DFT results

We ran r2SCAN+rVV10 on RbHoSiSe4 [P21/m] and found that its electron effective mass is 0.76 m0.

We ran DFT (r2SCAN) on monoclinic F11Hf2NaZn [C2/m] and found that its electron effective mass is 1.60 m0.

When rhombohedral CoGa3Li3O8 [R-3m] is calculated with r2SCAN+U, the electron effective mass is 17.00 m0.

We ran DFT (r2SCAN) on trigonal CaH8Mg2Mn [P-3m1] and found that its electron effective mass is 3.40 m0.

When orthorhombic Cl3KPb [Cmcm] is calculated with r2SCAN+rVV10, the electron effective mass is 0.69 m0.

We ran DFT (r2SCAN) on tetragonal BaO7Rb2Ta2 [I4/mmm] and found that its electron effective mass is 0.48 m0.

We ran r2SCAN+U on monoclinic CrLi4NbO6 [C2] and found that its electron effective mass is 2.50 m0.

We ran r2SCAN+rVV10 on GaPSe2S2 [P222] and found that its electron effective mass is 1.50 m0.

When wurtz-stannite Ag2CdS4Sn is calculated with r2SCAN+rVV10, the electron effective mass is 0.15 m0.

We ran r2SCAN+U+rVV10 on trigonal AgCl6MnY [P-31c] and found that its electron effective mass is 1.60 m0.

When hexagonal Al3C3Sc [P6_3/mmc] is calculated with DFT (r2SCAN), the electron effective mass is 0.40 m0.

When monoclinic Mg(HSO4)2·H2O [P2_1/c] is calculated with r2SCAN+rVV10, the electron effective mass is 0.54 m0.

We ran r2SCAN+rVV10 on C28H28N2O4 [P-1] and found that its electron effective mass is 8.20 m0.

When Sr2NbMoO6 [Fm-3m] is calculated with r2SCAN+U, the electron effective mass is 0.67 m0.

When triclinic Ca2FeO6W [P1] is calculated with r2SCAN+U, the electron effective mass is 3.70 m0.

We ran r2SCAN+rVV10 on C4H4ON2S [P-1] and found that its electron effective mass is 2.40 m0.

We ran DFT (r2SCAN) on monoclinic B2Cs2O7Pu [C2/c] and found that its electron effective mass is 21.00 m0.

We ran DFT (r2SCAN) on monoclinic Bi2GaO6Sc [P2_1/c] and found that its electron effective mass is 0.75 m0.

We ran r2SCAN+U on monoclinic CoO6PoSr2 [P2_1/c] and found that its electron effective mass is 0.63 m0.

When monoclinic F6RuTl2 [C2/m] is calculated with DFT (r2SCAN), the electron effective mass is 31.00 m0.

When triclinic C16H12ClN3S [P-1] is calculated with r2SCAN+rVV10, the electron effective mass is 12.00 m0.

We ran r2SCAN+U on triclinic F2MgMn2O8P2 [P1] and found that its electron effective mass is 6.00 m0.

Experimentally, SrTiO3 (Pm-3m) has an electron mass of 1.8 mₑ (roughly, a density-of-states mass, at light doping, below 9 K, from the electronic specific heat, on Nb-doped single crystals). When cubic SrTiO3 [Pm-3m] is calculated with DFT (r2SCAN), the electron effective mass is 0.69 m0.

When monoclinic AsGa3SeTe2 [Cm] is calculated with r2SCAN+rVV10, the electron effective mass is 0.14 m0.